Bi2SnS4 in R-3m, gap: G0W0, wavelength: 365, period: 100, width: 30, height: 150; Meep, on r2SCAN with the gap of G₀W₀@r2SCAN; wire-grid extinction ratio at 365 nm 49.2 dB; wire-grid transmittance at 365 nm 58 %
MoBeSi in Fdd2, (110) surface; DFT-PBEsol; work function 4.6 eV
ordered Mg0.75Zn2.25As2 in I212121; r2SCAN+rVV10; density 5.04 g/cm³; energy above competing phases 30 meV/atom; cohesive energy 2.59 eV/atom
Fe3Ni in Cmmm; G₀W₀@PBEsol; lifetime of electrons at 2 eV by G0W0 from PBEsol 3.6 fs; inelastic mean free path of electrons at 2 eV by G0W0 from PBEsol 1.1 nm; inelastic mean free path of electrons at 5 eV by G0W0 from PBEsol 1.2 nm; lifetime of holes at 2 eV by G0W0 from PBEsol 2.4 fs; inelastic mean free path of holes at 2 eV by G0W0 from PBEsol 0.5 nm; ratio of majority to minority electrons' paths at 2 eV by G0W0 from PBEsol 16.2
indium sulfide In3S4 in Cm; DFT (r2SCAN); volume 24 Å³/atom [measured: In3S4 (Fd-3m): volume 22.02 Å³/atom (diffraction)]
tantalum rhenium carbide Ta4ReC4 in I4/m; DFT (r2SCAN); shear modulus 188 GPa; Young's modulus 467 GPa
copper gold vanadium selenide Cu2AuVSe4 in P-42m; DFT (r2SCAN); density 6.13 g/cm³; energy above competing phases 32 meV/atom; cohesive energy 3.73 eV/atom
Ta2O3F3 in R-3m; DFT (r2SCAN); density 6.24 g/cm³; energy above competing phases 26 meV/atom; cohesive energy 6.61 eV/atom; states at Fermi level 0.30 per eV per atom
BaGeSi in P21/m; DFT (r2SCAN); lattice thermal conductivity along a at 300 K by the Boltzmann equation in r2SCAN 1.03 W/(m K); lattice thermal conductivity along b at 300 K by the Boltzmann equation in r2SCAN 1.27 W/(m K); lattice thermal conductivity along c at 300 K by the Boltzmann equation in r2SCAN 1.08 W/(m K); free path beyond which half of the heat is carried at 300 K by the Boltzmann equation in r2SCAN 28.5 nm; mean lattice thermal conductivity with one isotope of each element at 300 K by the Boltzmann equation in r2SCAN 1.13 W/(m K); share of the heat-carrying phonons' scattering that is by four-phonon collisions at 300 K by the Boltzmann equation in r2SCAN 6.8 %
intermetallic DyCuAu in I4mm; DFT-PBEsol; resistivity at 300 K of a square wire 8 nm wide 28.3 μΩ cm
lutetium zinc hafnium nitride LuZnHfN3 in R3m, temperature: 300; r2SCAN+rVV10; lattice thermal conductivity in its best direction at 300 K by the Boltzmann equation in r2SCAN 14.39 W/(m K); mean lattice thermal conductivity with one isotope of each element at 300 K by the Boltzmann equation in r2SCAN 12.90 W/(m K); share of the heat-carrying phonons' scattering that is by four-phonon collisions at 300 K by the Boltzmann equation in r2SCAN 7.0 %; free path beyond which half of the heat is carried at 300 K by the Boltzmann equation in r2SCAN 46.8 nm; lattice thermal conductivity along a at 300 K by the Boltzmann equation in r2SCAN 14.39 W/(m K); lattice thermal conductivity along b at 300 K by the Boltzmann equation in r2SCAN 14.39 W/(m K)
1T-Nb2CS2; vdW-DF-cx; formation energy -1.0 eV/atom
Y3Zr9Pt9Au3Sb14As2 in R3; DFT (r2SCAN); theoretical Kane energy of the transition across the least direct gap 0.38 eV
GaIn3LiP3TeS in C2; r2SCAN+rVV10; volume 25 Å³/atom
ordered Sn0.5Si0.5O2 in Cmcm; hybrid DFT (HSE06); theoretical least direct gap 3.93 eV
Ti2PoO6 in Pnma; r2SCANh; electronic permittivity 6.31; lowest optical vibration at Γ -11 cm⁻¹; highest vibration at Γ, with the longitudinal shift 869 cm⁻¹
rhodium silicide Rh2Si in Pnma, (001)-oriented surface; DFT (r2SCAN); work function 4.7 eV
Mg2Si5As8 in P-4; hybrid DFT (HSE06); theoretical least direct gap 0.45 eV
ilmenite-type zinc metagermanate; DFT (r2SCAN); formation energy -1.8 eV/atom
orthorhombic antimony trisulfide; r2SCAN+rVV10; lattice thermal conductivity along a at 300 K by the Boltzmann equation in r2SCAN 0.56 W/(m K); lattice thermal conductivity along b at 300 K by the Boltzmann equation in r2SCAN 2.64 W/(m K); lattice thermal conductivity along c at 300 K by the Boltzmann equation in r2SCAN 0.86 W/(m K); free path beyond which half of the heat is carried at 300 K by the Boltzmann equation in r2SCAN 12.8 nm; mean lattice thermal conductivity with one isotope of each element at 300 K by the Boltzmann equation in r2SCAN 1.36 W/(m K); share of the heat-carrying phonons' scattering that is by four-phonon collisions at 300 K by the Boltzmann equation in r2SCAN 15.0 % [measured: thermal conductivity 1.3 W/(m K) (300 K)]
TlCuO in P41; hybrid DFT (HSE06); volume 22 Å³/atom
VTeCl3OF4 in Cm; r2SCAN+rVV10; bulk modulus 21 GPa
Al2Ga2Au3CuTe8 in P-4; r2SCAN+rVV10; shear modulus 22 GPa; Young's modulus 58 GPa
strontium bismuth oxide Sr5Bi3O12 in P-1; DFT (r2SCAN); shear modulus 54 GPa; Young's modulus 140 GPa
ScLuH2O2 (101) surface in P-4m2; DFT (r2SCAN) (remark: may be polar); surface energy 1.1 J/m2
magnesium platinum oxide Mg2Pt3O8 in R3m; DFT (r2SCAN); density 7.97 g/cm³; energy above competing phases 57 meV/atom; cohesive energy 4.64 eV/atom
intermetallic Ba3SrBi3 in R3c; r2SCAN+rVV10; magnetic moment 0.0 μB/atom
lutetium molybdenum oxide Lu2MoO6 in P2/c; r2SCAN+U; volume 12 Å³/atom
hafnium disulfide (HfS2) in P63/mmc; optB86b-vdW; volume 22 Å³/atom
thallium copper sulfide TlCu4S3 in P4/mmm; DFT (r2SCAN); magnetic moment 0.0 μB/atom
beryllium silicate (Be2SiO4) in I-42d, temperature: 300; DFT (r2SCAN); lattice thermal conductivity along c at 300 K by the Boltzmann equation in r2SCAN 84.59 W/(m K); ratio of the lattice thermal conductivity to the linear expansion at 300 K in r2SCAN 22.44 MW/m
neodymium metaborate (NdB3O6) in C2/c; DFT-PBEsol; shear modulus 56 GPa; Young's modulus 147 GPa